Calculated properties

Crystal	Symmetry	Case	Method	Remark	Result	measured
LaAuO	P4/nmm, No. 129	(101) facet, 14.1 Å thick	DFT (LDA)	doubtful: it includes the strain energy of another functional's geometry	γ_surf 0.76 J/m^2	-
ordered Mg0.5Cd0.25Zn0.25O	I-42m, No. 121	-	MACE-MPA-0 (machine-learned potential)	-	stiffness matrix element C44 55.49 GPa; ν_H 0.344; longitudinal wave velocity of the polycrystalline aggregate 5.726 km/s; transverse sound velocity v_t of the polycrystalline aggregate 2.792 km/s; elastic Debye temperature θ_D 394.2 K	-
HfSn3S2Se6	P2/m	Cl substituting for S, 1 in 4	DFT (LDA)	doubtful: it includes the strain energy of another functional's geometry	substitutional energy -0.87 eV	-
Al5GaTe6	Cm, No. 8	-	rVV10	doubtful: it relaxed to a cell whose proportions differ from the given one's by over 8%	directionally averaged hole effective mass (harmonic mean) 0.232 m₀; modulus of rigidity (Hill average) 14.81 GPa; aggregate Young's modulus Y (VRH) 37.36 GPa; highest zone-center phonon frequency of the computed cell 420.2 1/cm; ΔE_mix vs. R-3m GaTe and R-3m AlTe -3.825 meV atom⁻¹; ν_H 0.261	-
ordered BeSe0.5Te0.5	I-42d, No. 122	phosphorus substitutional on selenium (PSe), 1 in every 16 substituted	DFT-r2SCAN	-	substitutional energy 2.12 eV	-
Ag4Zn2Al	Cmmm, No. 65	-	DFT (LDA)	doubtful	electronic density of states near the Fermi level (within about 0.4 eV) 0.273 states/eV per atom	-
InGaZnO4	R3m	-	DFT-HSE06	-	calculated width of the largest electronic gap close to E_F 2.981 eV; calculated ε(lowest unoccupied) − ε(highest occupied) 2.981 eV	InGaZnO4 (R-3m): band gap 3.27 eV (powder, optical gap)
Sc4Ge2O	I4/mmm	-	DFT-PBEsol	-	calculated band gap 0.00 eV	-
Hf3ZrC2N2	R3m	-	DFT-PBEsol	-	electronic density of states near the Fermi level (within about 0.2 eV) 0.231 states/eV per atom	-
Sr3HfV2O9	P-3m1, No. 164	iron substitutional on vanadium (Fe_V), 1 in every 4 substituted	DFT-r2SCAN	-	lattice constant a 5.572 Å; cell length c 6.836 Å; average bond length at the dopant site (6 nearest neighbors) 2.004 Å; lattice volume change on a per-atom basis 1.007 %	-
Y2Pt2Pd4B	I4/mmm, No. 139	titanium substitutional on yttrium (TiY), 25% Ti doping	DFT-r2SCAN	-	lattice constant a 5.860 Å; cell length c 8.286 Å; average bond length at the dopant site (12 nearest neighbors) 2.889 Å; lattice volume change on a per-atom basis -2.637 %	-
RaCuB2O5	C2, No. 5	-	DFT-r2SCAN	-	largest local spin magnetic moment μ_spin 0.678 μB	-
CoRe2O8	P-3m1	sheet, 1 layer	DFT (LDA)	-	magnetization M 0.27 Bohr magnetons per atom	-
LiSb3O8	P21/c, No. 14	neutral oxygen interstitial (O_i), 48-atom simulation cell	DFT-HSE06	-	calculated width of the largest electronic gap close to E_F 2.715 eV; calculated ε(lowest unoccupied) − ε(highest occupied) 2.715 eV	-
RbKCaH4	I4mm, No. 107	(100) facet, 4.4 Å thick	DFT (LDA)	-	conduction band minimum below the vacuum level 1.07 eV	-
Pt2Ni3Al5	P4/mmm	(110) surface, 8.3 Å film	HISS	-	vacuum work function 5.00 eV	-